Calculated properties

A sheet of monoclinic BiSbS₃ (space group Cm, monoclinic) (3-layer slab) was studied in LDA (remark: doubtful), where its E_vac − E_VBM equals 6.28 eV.
Neutral antisite Ge on the Sn sublattice in trigonal SnSi₂Ge₃ (space group P3m1, trigonal) (24-atom simulation cell, with respect to the elemental phases) was studied in PBEsol, where its defect formation enthalpy ΔHf equals -0.27 eV.
V substituting for Ti in TiTaCN (space group R3m) (1 in 13) was studied in PET-OMAD-S (machine-learned potential), where its ΔE_sub equals 1.41 eV.
P substituting for S in a sheet of InS (12.5% P) was studied in r2SCAN, where its separation of the outermost nuclei along the surface normal equals 5.096 Å, its average nearest-neighbor distance at the 3-coordinate dopant site equals 2.500 Å and its areal strain based on area per atom equals 2.522 %.
Si substituting for Al (site 3 of 3) in Al3GaO6 (space group Cm) (1 in 12) was studied in r2SCAN, where its computed maximum gap around the Fermi energy equals 4.510 eV and its computed HOMO-LUMO gap equals 0.000 eV. Experiment gives Al3GaO6 (alloy, R-3c) a band gap of 7.88 eV (film, XPS energy-loss onset).
The (001) surface plane of monoclinic ZnSeO₄ (zinc selenate) (space group P2/c, monoclinic) (9.6 Å thin film) was studied in PBE (remark: doubtful: the cells may differ in a second way, such as a distortion that only some of them made, so their differences needn't come from the stated change), where its mean nearest-neighbour (NN) spacing equals 1.725 Å, its extent of the slab's atomic coordinates along the surface normal equals 10.81 Å and its closest atom–atom distance equals 1.670 Å.
cubic CsPbCl3 (space group Pm-3m) was studied in r²SCAN+D3(BJ), where its cell volume per atom equals 36.0 Å^3/atom. In experiments on CsPbCl3 (Pm-3m), the volume is 35.22 Å³/atom (diffraction).
hexagonal MgIn₂TiN₄ (space group P-6m2, hexagonal) was studied in PBEsol (remark: without LO-TO splitting), where its highest Γ-point phonon frequency equals 577 1/cm.
the (010) orthorhombic AgTlSe surface (space group Pnma, orthorhombic) (4.7 Å thin film) was studied in PBE, where its mean nearest-neighbour (NN) spacing equals 2.728 Å, its extent of the slab's atomic coordinates along the surface normal equals 3.739 Å and its closest atom–atom distance equals 2.589 Å.
monoclinic MgZnO₂ (space group Pm, monoclinic) was studied in BLYP, where its computed band gap equals 1.73 eV. When MgZnO2 (alloy, P63mc) is measured, the band gap is 4.5 eV (film).
A neutral vacant Li site in a sheet of LiOH (lithium hydroxide) (24-site supercell) was studied in PBE, where its work function φ equals 5.04 eV.
cubic LuAuSn (space group F-43m, cubic) was studied in PET-OMAD-S (machine-learned potential), where its ΔHf equals -0.82 eV per atom.
A substitutional Ge impurity at the Ga site in cubic Al₃GaP₄ (space group P-43m, cubic) (site fraction 1/4) was studied in MS2 (remark: doubtful: the moment doesn't fit the electron count, so bands are partly filled on this k-mesh), where its computed maximum gap around the Fermi energy equals 1.624 eV and its computed HOMO-LUMO gap equals 0.000 eV.
Within revPBE, the (0001) rhombohedral indium sesquioxide surface (9.8 Å thin film) is found to have a specific surface energy of 0.96 J/m².
A substitutional Se impurity at the Te site (next to 2 Bi and 1 Sb) in a sheet of BiSbTe₃ (site fraction 1/12) was studied in HSE06@PBE, where its computed maximum gap around the Fermi energy equals 1.213 eV and its computed HOMO-LUMO gap equals 1.213 eV.
the (11-20) rhombohedral InGaAsBi surface (space group R3m, rhombohedral) (6.6 Å thin film) was studied in PBEsol, where its E_vac − E_VBM equals 4.48 eV.
Within PBE, rhombohedral GeSb₂Te₄ (GST124) (space group R-3m, rhombohedral) is found to have an electronic density of states near the Fermi level (within about 0.4 eV) of 0.477 states/eV per atom.
the (110) zincblende beryllium telluride surface (5.9 Å thin film) was studied in PET-OMAD-S (machine-learned potential), where its specific surface energy equals 0.53 J/m².
Within r2SCAN, a substitutional P impurity at the Si site (site 1 of 3) in trigonal NbSiC₂ (space group P3m1, trigonal) (site fraction 1/9) is found to have a lattice parameter a of 3.195 Å, a unit-cell parameter c of 16.57 Å, an average nearest-neighbor distance at the 4-coordinate dopant site of 1.843 Å and a change in cell volume per atom of -0.578 %.
A sheet of Hf2ZrS3Se3 was studied in LDA, where its E_vac − E_VBM equals 5.95 eV.
Within LDA, the (110) surface of SC16 GaAs (space group Pa-3) (4.9 Å film) (remark: doubtful: the cells may differ in a second way, such as a distortion that only some of them made, so their differences needn't come from the stated change) is found to have an E_vac − E_VBM of 5.21 eV. When GaAs (F-43m) is measured, the ionisation energy is 5.4 eV (single crystal, (110) face, cleaved surface, photoelectric yield spectra).
A neutral vacant O site (site 1 of 3) in monoclinic CsH₂PO₄ (CDP) (space group P2₁/m, monoclinic) (32-atom simulation cell, with respect to the elemental phases) was studied in LDA, where its defect formation enthalpy ΔHf equals 4.13 eV.
Within PBE, Sn substituting for In (4-fold site) in In2CS (space group P3m1) (under +1% of biaxial strain in the (0001) plane (on the ordered crystal's own axes), 5.56% Sn) (remark: doubtful) is found to have a total spin magnetic moment of the cell of 0.926 μ_B.
A sheet of In3GaSe4 was studied in PBE (remark: doubtful), where its electron affinity equals 4.18 eV.
Within PBEsol, the (001) B20 cobalt monosilicide surface (11.0 Å thin film) is found to have a work function φ of 4.61 eV. In experiments on CoSi (P213), the work function is 4.87 eV (polycrystal).
Within PBEsol, the (11-20) surface of CSi3 (space group R3m) (8.5 Å film) is found to have a specific surface energy of 1.04 J/m².
Within r2SCAN, the (110) surface of stishovite (SiO2) (space group P42/mnm) (11.9 Å film) is found to have a specific surface energy of 1.41 J/m². As measured, SiO2 (amorphous) has a mean surface energy of 0.259 J/m² (296 K, surface enthalpy, dried precipitated silica gel, heat of solution calorimetry).
monoclinic Mo₃ReS₈ (space group Pm, monoclinic) was studied in PET-OMat-S (machine-learned potential) (remark: doubtful: it includes the strain energy of another functional's geometry), where its ΔHf equals -0.74 eV per atom.
Within LDA, monoclinic HfTe₂ (hafnium ditelluride) (space group C2/m, monoclinic) is found to have a computed band gap of 0.00 eV.
Within HSE03, the (0001) surface of hexagonal Na3P (space group P63/mmc) (8.8 Å film) is found to have an electron affinity of 2.04 eV.
Within PBE, triclinic Ga₃Al₅Sb₇As (space group P1, triclinic) is found to have a cell volume per atom of 29.3 Å^3/atom.
Within PBE+D3(BJ), a sheet of tetragonal SnCuO₂ (space group P4mm, tetragonal) (3-layer slab) is found to have a cleavage energy Ecl of 0.44 J/m².